Calculated properties

When corundum-type rhodium sesquioxide (at the r2SCAN geometry) is calculated with PBE0, the calculated band gap is 3.31 eV. Measurements on it find a band gap of 1.4 eV (I).
We ran CAM-B3LYP on natrotantite (Na$_{2}$Ta$_{4}$O$_{11}$) (at the r2SCAN geometry) and found that its calculated band gap is 8.16 eV. When it is measured, the band gap is 4.3 eV (powder).
We ran r2SCAN0 on otavite (cadmium carbonate) (#167) and found that its calculated band gap is 5.97 eV.
When ilmenite-type magnesium metatitanate is calculated with B3LYP, the calculated band gap is 5.55 eV. Experimentally, it has a band gap of 3.7 eV (geikielite).
We ran G₀W₀@HSE06 on rubidium tetrachloroaurate (RbAuCl$_{4}$) (#15) (geometry: r2SCAN-rVV10) and found that its calculated band gap is 4.78 eV. In the lab, RbAuCl4 (C2/c) shows an optical gap of 2.37 eV (layered ABX4 type, monoclinic, powder absorption spectroscopy).
When Cr3Si-type V$_{3}$Ge is calculated with AM05, the calculated band gap is 0.00 eV. As measured, it has a band gap of 0 eV (a metal, no gap).
When calcium gallate (CaGa$_{2}$O$_{4}$) (#33) is calculated with revPBE+D3, the calculated band gap is 3.15 eV.
We ran G₀W₀@HSE06 on defect chalcopyrite ZnGa2S4 (I-4) (on the r2SCAN structure) and found that its calculated band gap is 4.21 eV.
When Li$_{2}$In$_{2}$GeS$_{6}$ (#9) (at the r2SCAN geometry) is calculated with HSE06 hybrid DFT, the calculated band gap is 3.14 eV. Experimentally, it has a band gap of 3.45 eV (powder).
We ran r2SCANh on rhombohedral boron carbide (#166) and found that its calculated band gap is 2.43 eV. As measured, B4C (R-3m) has a band gap of 2.09 eV (boron carbide, exact stoichiometry not stated; later revised value).
We ran r2SCAN0 on CsCu$_{2}$I$_{3}$ (#63) (geometry: r2SCAN-rVV10) and found that its calculated band gap is 4.25 eV.
We ran AM05 on α-bismuth(III) oxide and found that its calculated band gap is 2.29 eV. As measured, Bi2O3 (P21/c) has a band gap of 2.8 eV (α, monoclinic).